compound; symmetry; case; theory; remark; result; expt.
rhombohedral tantalum molybdenum nitride (TaMo3N4); R-3m, No. 166; under 1.5 GPa; DFT-LDA; -; electronic DOS in a window of about ±0.2 eV centered on the Fermi energy 0.629 states/eV per atom; -
monoclinic cobalt platinum nickel germanide (CoPt2NiGe4); Pm, No. 6; uniaxial strain ε = -0.8% along [100]; vdW-DF-C09; -; "electronic DOS in a window of about ±0.2 eV centered on the Fermi energy 0.378 states/eV per atom; strain energy per atom 0.356 meV/atom; σ_uniaxial (tensile > 0) -0.983 GPa"; -
tetragonal CaTiO2I2; P4mm, No. 99; under 2 GPa; PBE+D3(BJ); -; electronic DOS in a window of about ±0.2 eV centered on the Fermi energy 0.132 states/eV per atom; -
monoclinic Pt3NiGeSi3; Pm, No. 6; -; r²SCAN+SOC; -; electronic DOS in a window of about ±0.2 eV centered on the Fermi energy 0.264 states/eV per atom; -
CoNiGe4; R-3m; -; WC; -; electronic DOS in a window of about ±0.2 eV centered on the Fermi energy 0.335 states/eV per atom; -
titanium rhenium sulfide (TiReS4); -; ultrathin sheet; DFT (PBEsol); -; electronic DOS in a window of about ±0.2 eV centered on the Fermi energy 0.322 states/eV per atom; -
trigonal calcium aluminum germanide (CaAl2Ge2); P-3m1, No. 164; -; WC; -; electronic DOS in a window of about ±0.2 eV centered on the Fermi energy 0.120 states/eV per atom; -
Ge3Sn; P-4m2; +2% biaxial strain in the (100) plane; rSCAN; -; "electronic DOS in a window of about ±0.2 eV centered on the Fermi energy 0.043 states/eV per atom; strain energy per atom 8.579 meV/atom; average of the two in-plane principal stresses (tension taken as positive) 2.579 GPa"; -
bct Sn; I4/mmm, No. 139; uniaxial strain ε = -1.2% along [100]; DFT-LDA; -; "electronic DOS in a window of about ±0.2 eV centered on the Fermi energy 0.544 states/eV per atom; average Fermi velocity 14.96 10⁵ m/s"; -
trigonal SrNbSbS6; P312, No. 149; -; DFT-LDA; doubtful; electronic DOS in a window of about ±0.2 eV centered on the Fermi energy 0.102 states/eV per atom; -
hexagonal copper cadmium phosphide (CuCd4P3); P-6m2, No. 187; under 1 GPa; r2SCAN meta-GGA; -; electronic DOS in a window of about ±0.2 eV centered on the Fermi energy 0.252 states/eV per atom; -
fcc Ru; -; -; DFT (PBE); -; "electronic DOS in a window of about ±0.2 eV centered on the Fermi energy 1.105 states/eV per atom; average Fermi velocity 6.673 10⁵ m/s; arithmetic mean of the Voigt and Reuss shear moduli 190.1 GPa; aggregate Young's modulus Y (VRH) 472.9 GPa; elastic stiffness constant C11 476.2 GPa; elastic stiffness constant C12 223.8 GPa"; "Ru (P63/mmc): Young's modulus = 411.88 GPa; Ru (hcp, P63/mmc): shear modulus = 173 GPa"
trigonal ruthenium cobalt silicide (RuCo2Si6); P-3m1, No. 164; ε_biax = +1% in the (11-20) plane; DFT-LDA; -; "electronic DOS in a window of about ±0.2 eV centered on the Fermi energy 0.345 states/eV per atom; average of the two in-plane principal stresses (tension taken as positive) 2.832 GPa"; -
half-Heusler MnPtSn; F-43m; +2% biaxial strain in the (111) plane, other dimensions held; DFT (PBEsol); -; "electronic DOS in a window of about ±0.2 eV centered on the Fermi energy 0.646 states/eV per atom; average Fermi velocity 5.118 10⁵ m/s; spin polarisation near the Fermi level -24.24 %; highest spin moment of any atom 3.724 μ_B; strain energy per atom 11.07 meV/atom; average of the two in-plane principal stresses (tension taken as positive) 4.735 GPa"; unstrained MnPtSn (cubic half-Heusler, F-43m): ordered moment = 3.52 μB (for Mn, 2 K, powder neutron diffraction)
hexagonal tungsten cobalt germanide (WCoGe); P-62m, No. 189; -; DFT-LDA; -; "electronic DOS in a window of about ±0.2 eV centered on the Fermi energy 1.295 states/eV per atom; spin polarisation near the Fermi level -14.93 %; highest spin moment of any atom 0.407 μ_B"; -
rhombohedral intermetallic Co3Sn2; R-3m, No. 166; ε_biax = +1.5% in the (0001) plane; DFT (PBEsol); -; "electronic DOS in a window of about ±0.2 eV centered on the Fermi energy 1.197 states/eV per atom; spin polarisation near the Fermi level -47.28 %; highest spin moment of any atom 0.448 μ_B; strain energy per atom 6.362 meV/atom; average of the two in-plane principal stresses (tension taken as positive) 4.636 GPa"; -
HfTaNb2C4; P-6m2; -1.5% uniaxial strain along [0001]; DFT (PBEsol); -; electronic DOS in a window of about ±0.2 eV centered on the Fermi energy 0.315 states/eV per atom; -
hexagonal CdHgPF; P-6m2, No. 187; -; PBE+D3(BJ); -; electronic DOS in a window of about ±0.2 eV centered on the Fermi energy 0.142 states/eV per atom; -
PrRu3B2; P6/mmm; -3% biaxial strain in the (0001) plane; DFT (PBEsol); -; "electronic DOS in a window of about ±0.2 eV centered on the Fermi energy 1.377 states/eV per atom; highest spin moment of any atom 0.150 μ_B; strain energy per atom 72.44 meV/atom; average of the two in-plane principal stresses (tension taken as positive) -15.24 GPa; spin polarisation near the Fermi level 9.92 %"; -
rhombohedral Nb4ZrCN4; R3m, No. 160; under 7.5 GPa; r2SCAN meta-GGA; -; electronic DOS in a window of about ±0.2 eV centered on the Fermi energy 0.426 states/eV per atom; -
LaTi2BiO6; Cm; -; DFT (PBE); -; electronic DOS in a window of about ±0.2 eV centered on the Fermi energy 0.217 states/eV per atom; -
cubic platinum germanide (PtGe); F-43m, No. 216; cell parameters taken from SnGe; revPBE; -; "electronic DOS in a window of about ±0.2 eV centered on the Fermi energy 0.613 states/eV per atom; average Fermi velocity 6.313 10⁵ m/s"; -
cubic strontium titanium manganese sulfide (Sr2TiMnS6); Fm-3m, No. 225; -; DFT-LDA; -; "electronic DOS in a window of about ±0.2 eV centered on the Fermi energy 0.332 states/eV per atom; spin polarisation near the Fermi level -27.43 %; highest spin moment of any atom 2.288 μ_B"; -
orthorhombic intermetallic CrW; Cmmm, No. 65; -; DFT (PBE); -; "electronic DOS in a window of about ±0.2 eV centered on the Fermi energy 0.697 states/eV per atom; average Fermi velocity 5.205 10⁵ m/s; arithmetic mean of the Voigt and Reuss shear moduli 130.5 GPa; aggregate Young's modulus Y (VRH) 337.8 GPa; ν (Hill average) 0.294; longitudinal wave speed c_L in a polycrystal 5.673 km s⁻¹"; -
VC; P-6m2; +2% biaxial strain in the (0001) plane, other dimensions held; DFT-LDA; -; "electronic DOS in a window of about ±0.2 eV centered on the Fermi energy 1.165 states/eV per atom; average Fermi velocity 2.389 10⁵ m/s; highest spin moment of any atom 0.000 μ_B"; -
TaTeSe; -; ultrathin sheet; r²SCAN+rVV10; -; electronic DOS in a window of about ±0.2 eV centered on the Fermi energy 0.840 states/eV per atom; -
tetragonal Ca2SnPCl3; P4/mmm, No. 123; -; DFT (PBEsol); doubtful: the k-mesh, or the interpolation on it, may be too coarse; electronic DOS in a window of about ±0.2 eV centered on the Fermi energy 0.126 states/eV per atom; -
trigonal Pb3Si2C3; P3m1, No. 156; cell parameters taken from Ge3Si2C3; r²SCAN+rVV10; -; electronic DOS in a window of about ±0.2 eV centered on the Fermi energy 0.149 states/eV per atom; -
orthorhombic BeGeCTe; I212121, No. 24; -; PBEsol+D3(BJ); doubtful; electronic DOS in a window of about ±0.2 eV centered on the Fermi energy 0.136 states/eV per atom; -
fcc Ag; -; -; DFT (PBEsol); -; "electronic DOS in a window of about ±0.2 eV centered on the Fermi energy 0.273 states/eV per atom; average Fermi velocity 14.01 10⁵ m/s"; -
tetragonal intermetallic Na4MgAu; I422, No. 97; ε_biax = +1.5% in the (110) plane; DFT (PBEsol); -; "electronic DOS in a window of about ±0.2 eV centered on the Fermi energy 0.400 states/eV per atom; strain energy per atom 1.273 meV/atom; average of the two in-plane principal stresses (tension taken as positive) 0.636 GPa"; -
Ni3Cu3Sn2; Pm; -3% uniaxial strain along [100]; DFT-LDA; -; "electronic DOS in a window of about ±0.2 eV centered on the Fermi energy 0.447 states/eV per atom; strain energy per atom 2.594 meV/atom; σ_uniaxial (tensile > 0) -2.221 GPa"; -